Simulation summary

1. Co-Pt-Ni compound Co$_{2}$Pt$_{3}$Ni$_{2}$ [I4mm, #107]: PET-OMat-S (machine-learned potential) heat of formation -0.05 eV atom⁻¹
2. lithium niobium telluride (LiNbTe$_{2}$) [P6$_{3}$/mmc, #194]: r2SCAN (remark: without LO-TO splitting) highest optical phonon frequency at Γ 341 cm⁻¹
3. yttrium cobalt phosphide (Y$_{2}$Co$_{5}$P$_{2}$) [P4/mmm, #123]: LDA mean atomic volume 13.2 A^3/atom
4. cadmium mercury sulfide (Cd$_{3}$HgS$_{4}$) [Amm2, #38]: mBJ theoretical E$_{g}$ 2.05 eV
5. Fe2CoNi [P-6m2]: PBEsol a-axis length 2.469 angstrom, c lattice constant 8.097 angstrom, mass density 8.908 g/cm³, mean NN distance 2.469 angstrom
6. silver thallium hafnium sulfide (Ag$_{3}$TlHfS$_{4}$) [P$\bar{4}$3m, #215]: BLYP lowest q = 0 optical phonon frequency ν$_{opt}$ (minus sign if imaginary) 33.88 cm⁻¹
7. β-USi$_{2}$ [P6/mmm, #191], +3% isotropic strain within the (10$\bar{1}$0) plane: PBEsol+SOC theoretical E$_{g}$ 0.00 eV
8. Hg-Ag-Zn compound HgAg$_{5}$Zn$_{2}$ [I4/mmm, #139]: PBEsol mean atomic volume 16.6 A^3/atom
9. Sc-Ta compound ScTa$_{5}$ [Cmmm, #65], at p = 1 GPa: r2SCAN mean atomic volume 18.6 A^3/atom
10. molybdenum rhenium sulfide (MoReS$_{4}$) [Pmmn, #59]: LDA mean atomic volume 16.6 A^3/atom
11. hexagonal Pd$_{2}$Si, -2% isotropic strain within the (10$\bar{1}$0) plane: HSE06 mean atomic volume 13.8 A^3/atom; vs measured: unstrained Pd2Si (P-62m): volume = 13.94 Å³/atom (diffraction)
12. H6 Na1 O6 P1 [P2$_{1}$2$_{1}$2$_{1}$, #19], at p = 5 GPa: DD-r²SCANH theoretical E$_{g}$ 10.62 eV
13. Be1 Li2 Si1 Te4 [P1, #1], +1.5% isotropic strain within the (001) plane: PBEsol theoretical E$_{g}$ 0.56 eV
14. Ag-Cu-Sn compound AgCuSn [I4/mmm, #139]: MS-PBEl theoretical E$_{g}$ 0.00 eV
15. Pb3HgZn3S7 [R3m]: LDA mean atomic volume 25.2 A^3/atom
16. Li2PbGeS3Se [Cm], Cm order with 50% unlike pairs: PBEsol mean atomic volume 21.1 A^3/atom
17. Mn1 O6 S1 Sr1 [P312, #149]: PBEsol+DMFT largest local d moment surviving at long times in the paramagnet 2.963 μB, largest instantaneous d-shell moment m$_{inst}$ 3.165 μB
18. L12 Fe$_{3}$Al [Pm$\bar{3}$m, #221]: WC average DOS within approximately ±0.2 eV of the Fermi level 0.667 states/eV per atom, Fermi velocity averaged over the Fermi surface 2.682 10⁵ m/s, spin polarisation near the Fermi level -5.30 %, maximum site-projected spin moment 2.255 μB; vs measured: Fe3Al (D03, Fm-3m): ordered moment = 1.46 μB (for Fe, 298 K, A site, neutron diffraction)
19. Nb-Co-Ni compound Nb$_{4}$Co$_{5}$Ni$_{3}$ [Pm, #6]: r2SCAN mean atomic volume 12.5 A^3/atom
20. Ge2 Pt2 Se1 Te1 [P2$_{1}$, #4], ε_[010] = -1%, uniaxial: HSE06 mean atomic volume 19.3 A^3/atom
21. Au-Pt compound Au$_{5}$Pt [P$\bar{6}$2m, #189]: r²SCAN-L average DOS within approximately ±0.2 eV of the Fermi level 0.328 states/eV per atom
22. Hf3 Se5 Te3 Ti1 [P3m1, #156]: r²SCAN+rVV10 average DOS within approximately ±0.4 eV of the Fermi level 0.258 states/eV per atom
23. In2Ga3P5 [Cm]: mTASK theoretical E$_{g}$ 2.38 eV; vs measured: Ga0.6In0.4P (alloy, F-43m): optical gap = 1.85 eV (continuous film 3-3.5 nm thick on GaP(111), ion-implanted and annealed, light absorption edge extrapolation)
24. Mo-Ni compound MoNi$_{5}$ [P$\bar{6}$2m, #189]: TM mean atomic volume 11.2 A^3/atom